Simulation summary

Formula; Symmetry; Case; Functional; Result; lab value
SnZrBa2O6; No. 123; La_Zr, 1 of 4 replaced; DFT-LDA; "calculated widest DOS gap near the Fermi level E_F 3.304 eV; calculated energy of the lowest unoccupied state relative to the highest occupied state 0.000 eV"; undoped BaZr0.5Sn0.5O3 (alloy, Pm-3m): band gap = 4.2 eV (UV-vis diffuse reflectance at room temperature)
Ta6SnSi; Pm-3; -; r2SCAN meta-GGA; "a 5.206 Å; D_calc 14.51 g/cm3; avg. NN distance r_NN 2.644 Å; mean Sn–neighbor distance (12 nearest neighbors) 2.921 Å"; -